Simulation summary

formula, symmetry, case, experiment, theory, volume [Å³/atom]
InGaAsSb, R3m, uniaxially strained by +4.5% along [0001], -, vdW-DF-cx, 30.1
Ga5In2P2Sb5, Cm, -, -, DFT-PBEsol, 27.4
GeSi5C6, P3m1, -, -, GFN1-xTB (tight binding), 11.4
Ag4NBr, P-43m, -, -, PET-OMat-S (machine-learned potential), 24.8
Mo2HfN3, Cm, -, -, PET-MAD-S 1.6 (machine-learned potential), 10.7
wurtzite SiGe, -, uniaxially strained by +1.2% along [11-20], -, BLYP, 23.4
NbLiS3, R3c, -, -, MACE-MPA-0+D3(BJ) (machine-learned potential), 18.4
ReTi2WS8, Pmm2, -, -, rev-vdW-DF2, 18.3
Co7Ni, Pmm2, -1.5% biaxial strain in the (001) plane, -, MEAM (force field), 10.9
CrRhGe, Ima2, -, -, DFT-PBE, 14.8
MnBaSe2, R-3m, 6 GPa, -, DFT-PBE, 25.0
rammelsbergite (nickel diarsenide), -, ε_biax = -1.6% in the (001) plane, unstrained NiAs2 (Pnnm): volume = 16.29 Å³/atom (diffraction), PET-MAD-S 1.6 (machine-learned potential), 16.0